Calculations on VZr2Ta2N5 [P-6m2] with DFT-HSE06 yield a calculated band gap of 0.00 eV.
Calculations on cubic cesium hexabromohafnate with HISS yield a calculated band gap of 5.04 eV.
With DFT-HSE06, we obtain for Li6AsSb [P-6m2] a calculated band gap of 0.89 eV.
Calculations on Mg2AsH [R-3m] (fixed Mg2PH cell) with DFT-PBEsol yield a calculated band gap of 1.40 eV.
With DFT (LDA), we obtain for PtSnS2TeSe [C2/m] (-1.2% [010] uniaxial strain) a calculated band gap of 0.44 eV.
With GLLB-SC, we obtain for wurtzite cadmium monosulfide (under 1.5 GPa pressure) a calculated band gap of 2.46 eV. Experiment gives CdS (P63mc) at ambient pressure a band gap of 2.42 eV (bulk).
Calculations on Ga3Pd2Sr [P6/mmm] with DFT-HSE06 yield a calculated band gap of 0.00 eV.
Calculations on Ca4H7F [P-43m] with DFT-HSE06 yield a calculated band gap of 2.12 eV.
With DFT-HSE06, we obtain for Hg3BeS4 [I-42m] (+1% equibiaxial strain in (001), other strain components zero) a calculated band gap of 1.34 eV.
Calculations on Ta2CSeTe [Cm] with DFT (LDA) yield a calculated band gap of 0.00 eV.
With DFT-PBEsol, we obtain for BaFrF3 [R3c] a calculated band gap of 5.36 eV.
With DFT-HSE06, we obtain for Zn4Pt2Ba [I4/mmm] a calculated band gap of 0.00 eV.
Calculations on GaFe6Ge [P4/mmm] with DFT-HSE06 (remark: doubtful: it relaxed to a cell whose proportions differ from the given one's by over 8%) yield a calculated band gap of 0.00 eV.
Calculations on VRbSe2 [I-4m2] with OFR2 yield a calculated band gap of 0.00 eV.
Calculations on Pb3HgSe3Te [R3m] with r²SCAN+SOC yield a calculated band gap of 0.78 eV.
Calculations on Ga2Na2S3Se [P3m1] (under 3 GPa pressure) with rVV10 yield a calculated band gap of 0.00 eV.
With DFT (LDA), we obtain for NiMoTi2 [P4/mmm] a calculated band gap of 0.00 eV.
Calculations on AlRh3 [P6_3/mmc] with DFT-PBEsol yield a calculated band gap of 0.00 eV.
Calculations on Cu2CdSnSeSTe2 [Cm] with DFT-HSE06 (remark: doubtful) yield a calculated band gap of 0.58 eV.
With DFT-HSE06, we obtain for CuMgKSe2 [P2/c] a calculated band gap of 3.27 eV.
With DFT-HSE06, we obtain for In2B3Sb5 [R3m] a calculated band gap of 0.00 eV.
With HSEsol, we obtain for AlRuTa [Imma] a calculated band gap of 0.00 eV.
With DFT (LDA), we obtain for ZrSnBr8 [P2] a calculated band gap of 1.61 eV.
With DFT-HSE06, we obtain for BaSiN2 [I-42d] (+2.4% equibiaxial strain in (110), other strain components zero) a calculated band gap of 3.22 eV. In the lab, unstrained BaSiN2 (Cmce) shows a band gap of 4.1 eV (powder, diffuse reflectance).
With WC, we obtain for In4PdNi [P4/mmm] a calculated band gap of 0.00 eV.
With r²SCANh, we obtain for SnSi5 [I-4m2] (+3.6% strain along the [110] axis, no transverse cell relaxation) a calculated band gap of 0.83 eV.
With optB88-vdW, we obtain for AlGaSe3 [Cc] (fixed GaAlS3 cell) a calculated band gap of 1.52 eV.
Calculations on ZnP2 (zinc diphosphide) [Pna2_1] with DSH yield a calculated band gap of 2.23 eV. When ZnP2 (P41212) is measured, the band gap is 2.21 eV (optical spectra).
With RS-DDH, we obtain for β-gallium sesquioxide a calculated band gap of 4.77 eV. In the lab, Ga2O3 (C2/m) shows a band gap of 4.9 eV (bulk).
Calculations on AlSb2O4Br [P4/mmm] with evGW0@r²SCAN yield a calculated band gap of 2.64 eV.
Calculations on Zn2Mg3O5 [C2/m] (+1.5% equibiaxial strain in (010)) with DSH yield a calculated band gap of 5.73 eV.
Calculations on CdLi2I4 [Cmmm] with DFT-HSE06 yield a calculated band gap of 3.19 eV.